Calculated properties

Calculations on Nb1 S4 Sn1 in P2/m with r²SCAN+D3(BJ)-ATM yield an atomic volume of 22 Å³/atom.
With PET-OMat-S+D3(BJ) (machine-learned potential), we obtain for In1 Te1 in P6₃/mmc an atomic volume of 35 Å³/atom. When In1 Te1 (Fm-3m) is measured, the volume is 29.22 Å³/atom (diffraction).
With DFT (LDA), we obtain for Sc3Ga2N5 in C2/m an atomic volume of 10 Å³/atom.
With SevenNet-l3i5+D3(BJ) (machine-learned potential), we obtain for Mg1 O6 Sn5 in Pmm2 an atomic volume of 18 Å³/atom.
With r²SCAN+rVV10, we obtain for Nb2 Pd1 S6 in C2/m an atomic volume of 20 Å³/atom.
Calculations on Al4 As1 P3 in Amm2 with PET-MAD-S 1.6+D3(BJ) (machine-learned potential) yield an atomic volume of 21 Å³/atom.
With MACE-MPA-0 (machine-learned potential), we obtain for As2 S9 Sb1 Tl9 in P3m1 an atomic volume of 29 Å³/atom.
With PET-OMat-S (machine-learned potential), we obtain for Cs1 Ga3 in I4̄m2 an atomic volume of 27 Å³/atom. Experimentally, it has a volume of 26.96 Å³/atom (diffraction).
Calculations on Zn3GaAlN4 in Cc with PBE+D3(BJ) yield an atomic volume of 14 Å³/atom.
With DFT-PBE, we obtain for Hf1 N5 Ti4 in Immm an atomic volume of 10 Å³/atom.
Calculations on Mo1 Se4 W1 in Pmmn with MACE-MPA-0+D3(BJ) (machine-learned potential) yield an atomic volume of 21 Å³/atom.
Calculations on Co3 Ni3 S1 Sn4 Te3 in Cm with DFT-PBEsol yield an atomic volume of 18 Å³/atom.
With DFT-PBE, we obtain for Ni2 S1 Se1 in P6̄m2 an atomic volume of 14 Å³/atom.
With rev-vdW-DF2, we obtain for Bi2 Ge1 Te4 in R3̄m an atomic volume of 32 Å³/atom. When it is measured, the volume is 29.61 Å³/atom (diffraction).
With SevenNet-l3i5 (machine-learned potential), we obtain for Ca4 O5 S7 Zr4 in P1 an atomic volume of 20 Å³/atom.
With PET-OMat-S+D3(BJ) (machine-learned potential), we obtain for S6 Se3 Te1 Zn10 in P1 an atomic volume of 21 Å³/atom.
With MACE-MPA-0 (machine-learned potential), we obtain for Ge1 O8 Si2 Zr1 in P2/m an atomic volume of 10 Å³/atom.
Calculations on Ag1 Ge1 Na1 S3 in P2₁ with MACE-MPA-0 (machine-learned potential) yield an atomic volume of 25 Å³/atom.
Calculations on Co1 Sn2 in I4/mcm with DFT-r2SCAN yield an atomic volume of 18 Å³/atom. Measurements on it find a volume of 18.42 Å³/atom (diffraction).
Calculations on zinc-blende CdSe with PET-MAD-S 1.6 (machine-learned potential) yield an atomic volume of 29 Å³/atom. In the lab, CdSe (P63mc) shows a volume of 28.05 Å³/atom (diffraction).
Calculations on Ga1 In1 Te4 Zn1 in C2 with PET-MAD-S 1.6 (machine-learned potential) yield an atomic volume of 32 Å³/atom.
With DFT-PBE, we obtain for C3 Nb1 V2 in P3̄m1 an atomic volume of 10 Å³/atom.
With r²SCAN+rVV10, we obtain for In2SeS in Cm an atomic volume of 28 Å³/atom.
Calculations on Mg1 O2 Zn1 in Cm with DFT (LDA) yield an atomic volume of 11 Å³/atom.